Computed values

Compound  Space group  Case  Method  Remark  Result  experiment
Ba3SrO4  Cmmm  -  HSE06  -  calculated maximum gap around the Fermi energy 3.423 eV; calculated highest occupied to lowest unoccupied eigenvalue gap 3.423 eV  -
Sn2Mg2GeO8  C2/m  Sn-site Ga, 1 out of 4  PBE0  doubtful  calculated maximum gap around the Fermi energy 2.822 eV  -
cubic SnBaO3  Pm-3m  -  rev-vdW-DF2  -  calculated maximum gap around the Fermi energy 0.841 eV; calculated highest occupied to lowest unoccupied eigenvalue gap 0.841 eV  band gap = 3.1 eV (perovskite)
BiInK2Br6  R3  Bi-site Sb, 1 out of 4  PBE0-1/3  -  calculated maximum gap around the Fermi energy 3.535 eV; calculated highest occupied to lowest unoccupied eigenvalue gap 3.535 eV  -
TiZr2NaF11  C2/m  F-site O (site 1 of 5), 1 out of 22  HSE06  -  calculated maximum gap around the Fermi energy 3.454 eV; calculated highest occupied to lowest unoccupied eigenvalue gap 0.088 eV; total magnetization of the cell 3 μB; largest atomic spin magnetic moment 1.038 μB  -
Ga3In5Se5S3  P3m1  neutral In vacancy defect (site 4 of 5), periodic cell with 48 atoms  HSE06+D3(BJ)  -  calculated maximum gap around the Fermi energy 0.688 eV; calculated highest occupied to lowest unoccupied eigenvalue gap 0.000 eV  -
Ni3Mg5O8  R-3m  -  vdW-DF-C09  -  calculated maximum gap around the Fermi energy 0.963 eV; calculated highest occupied to lowest unoccupied eigenvalue gap 0.963 eV  -
wurtzite MgTe  P63mc  -  DD-PBE0  -  calculated maximum gap around the Fermi energy 3.726 eV; calculated highest occupied to lowest unoccupied eigenvalue gap 3.726 eV  band gap = 3.49 eV (β, wurtzite, direct)
BiTaNa2O6  R3  -  HISS  doubtful  calculated maximum gap around the Fermi energy 4.015 eV; calculated highest occupied to lowest unoccupied eigenvalue gap 4.015 eV  -
RhCsSe2  R3m  neutral Se vacancy defect (site 1 of 2), periodic cell with 28 atoms  EV93  -  calculated maximum gap around the Fermi energy 0.591 eV; calculated highest occupied to lowest unoccupied eigenvalue gap 0.591 eV  -
layered NbLiO2  -  Li-site Mn, 1 out of 8  LDA  -  calculated maximum gap around the Fermi energy 1.176 eV; calculated highest occupied to lowest unoccupied eigenvalue gap 0.000 eV  -
ScY3O6  R-3  Y-site Mn, Mn doping level: 16.7%  WC  -  calculated maximum gap around the Fermi energy 1.111 eV; calculated highest occupied to lowest unoccupied eigenvalue gap 1.111 eV  -
Mo3WSe6Te2  Cm  Se-site Br (site 6 of 6), 1 out of 12  r²SCAN+SOC  -  calculated maximum gap around the Fermi energy 0.489 eV; calculated highest occupied to lowest unoccupied eigenvalue gap 0.000 eV  -
Sn2Sr3O7  Cmcm  O-site H (site 1 of 4), 1 out of 28  AM05  doubtful: the moment doesn't fit the electron count, so bands are partly filled on this k-mesh  calculated maximum gap around the Fermi energy 2.558 eV; calculated highest occupied to lowest unoccupied eigenvalue gap 0.000 eV  -
BeSnPAs  Cc  Al substituting for Be, 1 in 8  PBEsol  -  calculated maximum gap around the Fermi energy 0.610 eV; calculated highest occupied to lowest unoccupied eigenvalue gap 0.000 eV  -
HInO2  P213  Pb substituting for In, 1 in 8  HSE06  doubtful: the moment doesn't fit the electron count, so bands are partly filled on this k-mesh  calculated maximum gap around the Fermi energy 1.415 eV; calculated highest occupied to lowest unoccupied eigenvalue gap 0.000 eV; total magnetization of the cell 0.750 μB; largest atomic spin magnetic moment 0.229 μB  HInO2 (Pmn21): optical gap = 3.7 eV (at an unstated temperature, by diffuse reflectance, on a powder)